Calculated properties

rhombohedral AlLaO₃, Ta_La, 1 out of 8
functional: GGA-PBEsol
remark: doubtful
largest atomic spin magnetic moment: 0.731 μB

cobaltkieserite (CoH₂O₅S)
functional: MS2
largest atomic spin magnetic moment: 2.736 μB

O₇Si₂TiY in C2, #5
functional: GGA-PBEsol
largest atomic spin magnetic moment: 0.731 μB

CrKO₂ in C2/m, #12, Pt_Cr, 1 out of 8
functional: r²SCAN+SOC
largest atomic spin magnetic moment: 2.855 μB
highest atom-resolved orbital moment m_L in absolute value: 0.162 μB

MnO₆PdPt in P312, #149
functional: LDA+U
largest atomic spin magnetic moment: 3.157 μB

F₆KU(112̄0) in R3̄, #148, 3.8 Å thick
functional: GGA-PBEsol
largest atomic spin magnetic moment: 0.837 μB

beta-Sr2SiO4 in P21/c, Ir substituting for Si, 1 in 4
functional: HSE
remark: doubtful: the result may have an error that comes from the set-up or the analysis
largest atomic spin magnetic moment: 1.381 μB

CrRuFeGe in R3m
functional: TM
largest atomic spin magnetic moment: 2.013 μB

Ge₈K₄Rb₁₁SrZn₈ in Cm, #8
functional: rev-vdW-DF2
remark: doubtful
largest atomic spin magnetic moment: 0.011 μB

BaBiO₆Rh(112̄0) in P312, #149, 8.1 Å thick
functional: GGA-PBEsol
largest atomic spin magnetic moment: 0.328 μB

Ba₃N₂NiO in P4/mmm, #123, P_N, 1 out of 8
functional: GGA-PBEsol
remark: doubtful
largest atomic spin magnetic moment: 0.924 μB

Rb2ReFCl5 in I4mm, neutral F vacancy, 36-atom cell
functional: r²SCAN+rVV10
remark: doubtful: the result may have an error that comes from the set-up or the analysis
largest atomic spin magnetic moment: 2.584 μB

BaLu₂NiO₅ in Immm, #71
functional: r²SCAN
largest atomic spin magnetic moment: 1.642 μB

As₁₀B₂₄HgP₁₀Sb₅ in C2, #5
functional: GGA-PBEsol
remark: doubtful: the moment doesn't fit the electron count, so bands are partly filled on this k-mesh
largest atomic spin magnetic moment: 0.038 μB

CaCuO₄Pt in Imma, #74, Cl_O (4-fold site), 1 out of 16
functional: r²SCAN
largest atomic spin magnetic moment: 0.525 μB

IrNiO₄(110) in I4₁md, #109, 8.8 Å thick
functional: GGA-PBEsol
remark: doubtful
largest atomic spin magnetic moment: 0.091 μB

Ti₃W₂Zn, thin film exposing the (110) face, about 9 Å thick, with vanadium in place of the outermost titanium
functional: GGA-PBEsol
remark: doubtful
largest atomic spin magnetic moment: 0.467 μB

Cl₃CoK, thin film exposing the (101̄0) face, ~12 Å thick, indexed on the ordered crystal's axes, outermost K replaced by Cs
functional: r²SCAN
largest atomic spin magnetic moment: 2.610 μB

FePt2Ni5 in Cmmm, neutral O interstitial, 32-atom cell
functional: HSE
largest atomic spin magnetic moment: 3.563 μB

ZnRhF6 in R-3
functional: HSE
largest atomic spin magnetic moment: 0.693 μB

SmNi2Ge2 in I4/mmm, (100) surface, 8.1 Å film
functional: GGA-PBEsol
remark: doubtful: the result may have an error that comes from the set-up or the analysis
largest atomic spin magnetic moment: 5.664 μB

orthorhombic O₃TiY
functional: HSE
largest atomic spin magnetic moment: 0.727 μB
expt.: ordered moment 0.753 μB (for Ti, the component along the 7.6 Å axis, at 2 K, by neutron diffraction, on a powder)

OPrSbZn in P4/nmm, #129
functional: HSE
largest atomic spin magnetic moment: 1.888 μB

CoLi₉Mg₂O₃ in P3̄m1, #164
functional: r²SCAN
largest atomic spin magnetic moment: 1.899 μB

CsEuS₂(112̄0) in R3̄m, #166, 8.3 Å thick
functional: r²SCAN
largest atomic spin magnetic moment: 6.195 μB

kapellasite (Cl₂Cu₃H₆O₆Zn), Ag_Cu, 1 out of 6
functional: r²SCAN
largest atomic spin magnetic moment: 0.706 μB

AgCu₂Ni in R3m, #160
functional: DFT-LDA
remark: doubtful
largest atomic spin magnetic moment: 0.000 μB

ClNdTe in P4/nmm, #129
functional: r²SCAN
largest atomic spin magnetic moment: 2.789 μB

Ba₂NaNi₃O₆ in Fmmm, #69
functional: SCAN
largest atomic spin magnetic moment: 0.361 μB

CaIr₂O₆(101̄1) in P3̄1m, #162, 6.6 Å thick
functional: HSE
largest atomic spin magnetic moment: 0.911 μB

AuCoO2 in R-3m, (11-20) surface, 10.0 Å film
functional: EV93
largest atomic spin magnetic moment: 2.595 μB

CrH₆K₂Na(110) in Fm3̄m, #225, 5.7 Å thick
functional: GGA-PBEsol
largest atomic spin magnetic moment: 2.861 μB